First-principles data

## Mo5GeB2 (I4/mcm, No. 140)
DFT (LDA) results
heat of formation: -0.34 eV/atom

## HfAsSe (Immm, No. 71)
r2SCAN+rVV10 results
heat of formation: -1.22 eV/atom

## Si19Te8 (R3c, No. 161)
r2SCANh results
heat of formation: 0.04 eV/atom

## MgSn3Br8 (R-3m, No. 166)
r2SCAN+rVV10 results
heat of formation: -0.99 eV/atom

## V72AlGe23N24 (Fmm2)
DFT (r2SCAN) results
heat of formation: -0.80 eV/atom

## Bi16O25 (I-42m)
hybrid DFT (HSE06) results
heat of formation: -1.03 eV/atom

## BaSi (Cmcm, No. 63)
DFT (r2SCAN) results
heat of formation: -0.53 eV/atom
measured: formation enthalpy = -100.2 kJ/mol, or -0.5193 eV/atom (powder, Knudsen effusion vapour pressures)

## hexagonal GaP
hybrid DFT (HSE06) results
heat of formation: -0.51 eV/atom
measured: GaP (zincblende, F-43m): formation enthalpy = -100.4 kJ/mol, or -0.5203 eV/atom (298.15 K)

## SrZn15O16 (Cm, No. 8)
B3LYP results
heat of formation: -1.73 eV/atom

## ScRh2Tl (Fm-3m, No. 225)
DFT (r2SCAN) results
heat of formation: -0.65 eV/atom

## HfMo2Al4 (I4/mmm, No. 139)
DFT (r2SCAN) results
heat of formation: -0.36 eV/atom

## SrMg2N2 (P-3m1, No. 164)
DFT (r2SCAN) results
heat of formation: -0.87 eV/atom

## CuHf4N3 (R-3m, No. 166)
DFT (r2SCAN) results
heat of formation: -1.42 eV/atom

## Ni(ClO4)2 (R-3)
r2SCAN+U+rVV10 results
heat of formation: -0.22 eV/atom

## Ti4GeN2 (Cmcm, No. 63)
DFT (r2SCAN) results
heat of formation: -1.41 eV/atom

## GaVO4 (P2/c, No. 13)
hybrid DFT (HSE06) results
heat of formation: -2.12 eV/atom

## Dy2O3 (Ia-3, No. 206)
DFT (r2SCAN) results
heat of formation: -3.91 eV/atom
measured: formation enthalpy = -1863.1 kJ/mol (298 K)

## α-Sr2GeN2, spin polarisation off
DFT (r2SCAN) results
heat of formation: -0.82 eV/atom

## Lu16Cu15VO48 (P1, No. 1)
r2SCAN+U results
heat of formation: -2.34 eV/atom

## CaZn5 (P6/mmm, No. 191)
r2SCAN+rVV10 results
heat of formation: -0.26 eV/atom
measured: formation enthalpy = -138.1 kJ/mol (ξ)

## ullmannite-type PdSbS (P213)
r2SCAN+rVV10 results
heat of formation: -0.46 eV/atom

## CaPtZn (Pnma)
r2SCAN+rVV10 results
heat of formation: -0.83 eV/atom

## Mg2GeO4 (Imma)
DFT (r2SCAN) results
heat of formation: -2.56 eV/atom

## Ru3Si (P4/mmm, No. 123)
DFT (r2SCAN) results
heat of formation: -0.25 eV/atom